Calculated properties

Task: estimate the PBEsol+SOC result for NaTbO2 (R-3m).
Answer: maximum spin magnetic moment on a single atom 5.737 Bohr magnetons and max. abs. orbital moment on a single atom 1.205 Bohr magnetons

Q: What does HSE06+D3(BJ) give for V$_4$SeS$_3$Te$_4$ (#8)?
A: The maximum spin magnetic moment on a single atom is 1.695 Bohr magnetons.

Task: estimate the HSE03 result for CmO2 (Fm-3m).
Answer: maximum spin magnetic moment on a single atom 6.081 Bohr magnetons

When unstrained Sr2NiWO6 (tetragonal B-site ordered double perovskite, I4/m) is measured, the ordered moment is 1.9 μB (for Ni, 1.5 K, neutron powder diffraction).
Task: estimate the GGA-PBEsol result for strontium nickel tungstate (#87) (+1% uniaxial strain along [001]).
Answer: maximum spin magnetic moment on a single atom 1.565 Bohr magnetons, E$_{strained}$ − E$_{unstrained}$ 0.602 meV per atom and uniaxial stress (+ tensile, − compressive) 1.745 GPa

Q: What does HSE give for BiMnF$_6$ (#148)?
A: The maximum spin magnetic moment on a single atom is 3.755 Bohr magnetons.

Q: What does PBE+U give for Eu$_3$Pt$_2$Al$_7$ (#166)?
A: The maximum spin magnetic moment on a single atom is 6.740 Bohr magnetons.

Task: estimate the HSE result for SmMgPO (#166).
Answer: maximum spin magnetic moment on a single atom 4.914 Bohr magnetons

Task: estimate the HSEsol result for LiFeBr$_2$I$_2$ (#5) (-0.75% biaxial strain in the (001) plane).
Answer: maximum spin magnetic moment on a single atom 3.950 Bohr magnetons

Q: What does BEEF-vdW give for SrGd$_2$NiO$_5$ (#71)?
A: The maximum spin magnetic moment on a single atom is 6.760 Bohr magnetons.

In the lab, unstrained MnTe (NiAs type, P63/mmc) shows an ordered moment of 5 μB (for Mn).
Task: estimate the LAK result for wurtzite MnTe (P63mc) (+2% biaxial strain in the (10-10) plane, other dimensions held) (remark: not the ground state).
Answer: maximum spin magnetic moment on a single atom 4.467 Bohr magnetons

Task: estimate the DFT-LDA result for CdNi$_2$Br$_6$ (#162).
Answer: maximum spin magnetic moment on a single atom 1.343 Bohr magnetons, Hill-averaged shear modulus G$_H$ 13.40 GPa, aggregate Young's modulus Y (VRH) 35.29 GPa, elastic stiffness constant C$_{11}$ 83.36 GPa, elastic stiffness constant C$_{12}$ 29.60 GPa and elastic stiffness constant C$_{13}$ 15.38 GPa

Task: estimate the TPSS result for vanadium(III) chloride (#148).
Answer: maximum spin magnetic moment on a single atom 1.812 Bohr magnetons

Q: What does DFT-LDA give for CaCoF$_5$ (#12) (-3% biaxial strain in the (001) plane)?
A: The maximum spin magnetic moment on a single atom is 2.980 Bohr magnetons.

As measured, unstrained FeTiO3 (ilmenite, R-3) has an ordered moment of 4 μB (for Fe).
Q: What does HSE give for FeTiO3 (Pnma) (on the lattice of CdTiO3)?
A: The maximum spin magnetic moment on a single atom is 3.695 Bohr magnetons.

Task: estimate the r²SCAN result for Lu$_4$Sc$_2$IrO$_{12}$ (#1).
Answer: maximum spin magnetic moment on a single atom 1.365 Bohr magnetons

Q: What does r²SCAN give for CrPt$_2$In (#123)?
A: The maximum spin magnetic moment on a single atom is 3.786 Bohr magnetons.

Q: What does r²SCAN give for MgV$_2$O$_5$ (#63) (+2.4% uniaxial strain along [001])?
A: The maximum spin magnetic moment on a single atom is 1.025 Bohr magnetons, the E$_{strained}$ − E$_{unstrained}$ is 2.282 meV per atom and the uniaxial stress (+ tensile, − compressive) is 2.582 GPa.

Task: estimate the vdW-DF-cx result for CsK$_2$RhO$_2$ (#139).
Answer: maximum spin magnetic moment on a single atom 1.267 Bohr magnetons

In the lab, unstrained KNiF3 (cubic, Pm-3m) shows an ordered moment of 2.2 μB (for Ni, 4.2 K).
Task: estimate the TPSS result for perovskite potassium nickel trifluoride (#221) (+1.5% biaxial strain in the (001) plane, other dimensions held).
Answer: maximum spin magnetic moment on a single atom 1.618 Bohr magnetons

Q: What does HSE give for BaCoO$_2$ (#67) (-1.5% biaxial strain in the (010) plane)?
A: The maximum spin magnetic moment on a single atom is 2.599 Bohr magnetons.

Task: estimate the r²SCAN result for CdMnSe$_2$ (#8) (-0.8% biaxial strain in the (001) plane).
Answer: maximum spin magnetic moment on a single atom 4.378 Bohr magnetons, E$_{strained}$ − E$_{unstrained}$ 0.931 meV per atom and mean in-plane stress (negative in compression) -0.676 GPa

Task: estimate the PBE+U result for Gd$_3$Ni$_6$Ge$_2$ (#229).
Answer: maximum spin magnetic moment on a single atom 6.920 Bohr magnetons

Q: What does PBEsol+SOC give for Eu2H3Cl (P-3m1) (+0.8% biaxial strain in the (0001) plane)?
A: The maximum spin magnetic moment on a single atom is 6.585 Bohr magnetons and the max. abs. orbital moment on a single atom is 0.113 Bohr magnetons.

Q: What does r2SCAN+D3(BJ)+SOC give for C$_8$H$_{28}$F$_6$N$_2$O$_4$V$_2$ (#2)?
A: The maximum spin magnetic moment on a single atom is 1.032 Bohr magnetons and the max. abs. orbital moment on a single atom is 0.012 Bohr magnetons.